DFT results

compound  symmetry  case  functional  remark  result  experiment
KSe2Ta  P-6m2  -  DFT (PBEsol)  -  volume 22.0 Å³ per atom  -
dehydroxylated pyrophyllite (Al2Si4O11)  P-1  -  evGW@r2SCAN  -  calculated band gap 8.39 eV  -
MgF2  Pa-3  -  DFT-LDA  -  volume 9.6 Å³ per atom  MgF2 (P42/mnm): volume = 10.88 Å³/atom (diffraction)
As2CdK3Rb  R3m  -  MN15-L  -  calculated band gap 0.48 eV  -
ordered Na0.5Rb0.5BiSe2  C2  -  PBEsol+D3(BJ)  -  volume 28.4 Å³ per atom  -
NbVW  I4mm  -  DFT (PBEsol)  -  volume 15.3 Å³ per atom  -
Pb2GeSiO8  C2/m  on the lattice of Sn2GeSiO8  DFT (PBEsol)  doubtful  long-wavelength refractive index (mean over directions) 2.380  -
HgInPTe  R3m  (10-10) biaxial strain, ε_∥ = +3%, ε_⊥ = 0  PET-MAD-S 1.6 (machine-learned potential)  without LO-TO splitting  top optical phonon 277 cm⁻¹  -
LaRhPoO6  P312  -  DFT (PBEsol)  -  volume 14.3 Å³ per atom  -
BaLuF5  P4/mmm  -  PET-MAD-S 1.6 (machine-learned potential)  -  bulk modulus 96 GPa  -
rhombohedral barium bismuthate  -  -  HSE06 hybrid DFT  -  energy of formation -1.78 eV per atom  -
Cs2PbS4Zn2  C2/m  -  r2SCAN meta-GGA  -  hole mass (harmonic mean over directions) 1.189 m_e; shear modulus (Hill average) 17.92 GPa; Young's modulus (Hill average) 44.97 GPa; Poisson's ratio (Hill average) 0.255; longitudinal speed of sound in a polycrystal 3.355 km/s  -
InNbO3  R3m  -  DFT (PBEsol)  -  lowest optical phonon at the zone centre (negative if imaginary) 90.12 cm⁻¹  -
AuMoZr2  Fm-3m  with the lattice vectors of Ti2MoAu  MS2  -  density of states within about 0.2 eV of the Fermi level 0.675 states/eV per atom; mean Fermi velocity 4.638 10⁵ m/s  -
NbRu4Zn2Ge  P4/mmm  -  PBEsol+SOC  -  density of states within about 0.2 eV of the Fermi level 0.818 states/eV per atom  -
ordered SnCdSe0.5Te1.5  Pm  -  DFT-LDA  -  hole mass (harmonic mean over directions) 0.542 m_e  -